{"formula": "tetragonal ordered AlP0.5As0.5", "sg": "P-4m2", "case": "under +5.4% shear between [100] and [001]", "xc": "PBE", "average nearest-neighbour interatomic distance [Å]": 2.399, "minimum first-shell distance around P [Å]": 2.379, "maximum first-shell P–neighbour separation r_max [Å]": 2.431}
{"formula": "rhombohedral scandium aluminate", "sg": "R3m", "case": "uniaxially strained by +2% along [11-20]", "xc": "PBE", "remark": "doubtful", "CBM effective mass [m0]": 1.66}
{"formula": "ScZnAlO4", "sg": "R3m", "case": "-1.5% biaxial strain in the (0001) plane", "xc": "rigid-ion Morse (force field)", "strain energy [meV per atom]": 4.724, "average in-plane normal stress (+ tensile, − compressive) [GPa]": -4.867}
{"formula": "SnPtS4", "sg": "Imma", "xc": "PBEsol", "maximum first-shell Sn–neighbour separation r_max [Å]": 2.574}
{"formula": "orthorhombic Al1 Ga1 In1 N3", "sg": "Imm2", "case": "(001)-plane biaxial strain: +2.4%", "xc": "PET-OMat-S (machine-learned potential)", "strain energy [meV per atom]": 9.030, "average in-plane normal stress (+ tensile, − compressive) [GPa]": 4.543}
{"formula": "cubic C1 O4 Si1", "sg": "F-43m", "xc": "PBE", "CBM effective mass [m0]": 0.62}
{"formula": "AgBiF4", "sg": "Cmmm", "xc": "PBEsol", "computed band gap [eV]": 1.51}
{"formula": "Zn3P2O8", "sg": "C2/c", "case": "-2.4% uniaxial strain along [001]", "experiment": "unstrained Zn3P2O8 (C2/c): volume 12.80 Å³/atom (diffraction)", "xc": "PBE", "atomic volume [Å3/atom]": 13.6}
{"formula": "hexagonal N3 Nb2 Ta1", "sg": "P-6m2", "case": "(0001)-plane biaxial strain: +0.75%", "xc": "PBEsol", "average DOS within approximately ±0.2 eV of the Fermi level [states/eV per atom]": 0.098, "strain energy [meV per atom]": 2.772, "average in-plane normal stress (+ tensile, − compressive) [GPa]": 5.742}
{"formula": "rhombohedral zinc metastannate", "sg": "R32", "xc": "rigid-ion Morse (force field)", "Voigt–Reuss–Hill shear modulus [GPa]": 75.57, "Hill Young's modulus E_H [GPa]": 195.8, "elastic constant C11 [GPa]": 268.6, "elastic constant C12 [GPa]": 112.8, "elastic constant C13 [GPa]": 97.60, "elastic constant C33 [GPa]": 285.7}
{"formula": "GeSiCSn", "sg": "R3m", "xc": "PBE", "remark": "doubtful: it includes the strain energy of another functional's geometry", "formation energy from the elements [eV atom⁻¹]": 0.49}
{"formula": "WSTe", "case": "sheet", "xc": "PBE", "remark": "doubtful", "ionization energy [eV]": 5.47}